Benchmark for Na2MoO4 (Fd-3m)

Density. Calculations give 3.7 g/cm³ with r2SCANh, 3.643 g/cm³ with GGA-PBEsol, 3.61 g/cm³ with HSE, 3.67 g/cm³ with r²SCAN, 3.67 g/cm³ with r2SCAN+U, 3.73 g/cm³ with r2SCAN+rVV10, 3.494 g/cm³ with GGA-PBE and 3.73 g/cm³ with r2SCAN+U+rVV10. Experiment gives 3.5 g/cm³ and 3.6 g/cm³ (cubic, H1_1 type).

Highest zone-center phonon (calculated without LO-TO splitting). Calculations give 883.6 cm⁻¹ with PET-OMAD-S (machine-learned potential), 892.3 cm⁻¹ with AM05, 869.1 cm⁻¹ with GGA-PBE, 909.8 cm⁻¹ with r²SCAN and 891.3 cm⁻¹ with GGA-PBEsol. Experiment gives 888 cm⁻¹ (cubic spinel, powder, 300 K, Raman spectroscopy).

Volume. Calculations give 12.62 Å³/atom with DFT-LDA, 13.41 Å³/atom with GGA-PBEsol, 13.29 Å³/atom with MS2, 13.35 Å³/atom with PBEsol+U, 13.99 Å³/atom with GGA-PBE, 13.52 Å³/atom with PBE0, 13.13 Å³/atom with HSEsol, 13.54 Å³/atom with HSE, 13.31 Å³/atom with r²SCAN, 13.66 Å³/atom with vdW-DF-cx, 13.93 Å³/atom with PET-OMat-S (machine-learned potential), 13.48 Å³/atom with PET-OMAD-S (machine-learned potential), 13.25 Å³/atom with PET-MAD-S 1.6 (machine-learned potential) and 13.09 Å³/atom with r2SCAN+rVV10. Experiment gives 13.50 Å³/atom (298 K, diffraction).